First-principles data

crystal  symmetry  case  lab value  theory  V/N [Å^3/atom]
Ni2La3S6  I4/mmm, No. 139  -  -  vdW-DF3-opt2  21
L12 Co3Al  -  -  -  PET-OMat-S (machine-learned potential)  11
RbK2Cu3P2  R-3m  +1.5% uniaxial strain along [11-20]  -  PET-OMat-S+D3(BJ) (machine-learned potential)  23
BaPtTeSe6  P312  -  -  GGA-PBEsol  30
Ge6Se5Te  C2/m, No. 12  -  -  PET-OMat-S (machine-learned potential)  24
Ge3Si2C  Cm, No. 8  -2% biaxial strain in the (001) plane  -  GFN1-xTB (tight binding)  18
Ga2B5N6P  R3m, No. 160  -1% biaxial strain in the (0001) plane  -  r2SCAN meta-GGA  8
PbInSb  P6_3mc, No. 186  +1.5% biaxial strain in the (0001) plane  -  r2SCAN meta-GGA  32
FeCaSrGeO6  P4/nmm, No. 129  -  -  GGA-PBEsol  11
Zn2Pb3STe4  R3m, No. 160  at 3 GPa  -  PET-MAD-S 1.6 (machine-learned potential)  27
Ba2CdSeO6  Fm-3m  -  -  vdW-DF3-opt2  14
Pd3Ni3GeSi5  P4mm  -1.2% uniaxial strain along [110]  -  r²SCAN+rVV10  13
ZnMgSi  P6_3/mmc, No. 194  -  -  GGA-PBEsol  18
InCuF4  P-43m, No. 215  at 4 GPa  -  MS2  16
ordered Ga0.4Al0.6N  C2/m, No. 12  -  -  r2SCAN meta-GGA  9
ordered Sn0.6Si0.1Ge0.3  Imm2, No. 44  at 0.5 GPa  -  GFN1-xTB (tight binding)  29
AgAuBr6  P312, No. 149  -  -  GGA-PBEsol  26
UGa3  Pm-3m  -  volume 19.16 Å³/atom (diffraction)  GGA-PBEsol  19
GaNi3  I4/mmm, No. 139  -  -  r2SCAN meta-GGA  11
Ta2O5  C2/m, No. 12  -  Ta2O5 (Pmmm): volume 12.73 Å³/atom (diffraction)  r2SCAN meta-GGA  17
Y2GaN3  Amm2, No. 38  -  -  PET-MAD-S 1.6 (machine-learned potential)  15
Mo2Sr2NO5  P4/mmm, No. 123  -  -  vdW-DF3-opt1  12
AlRhU  P-62m, No. 189  -  volume 18.79 Å³/atom (diffraction)  N12  18
Ta2MnIn  P4/mmm  -  -  PET-OMat-S (machine-learned potential)  17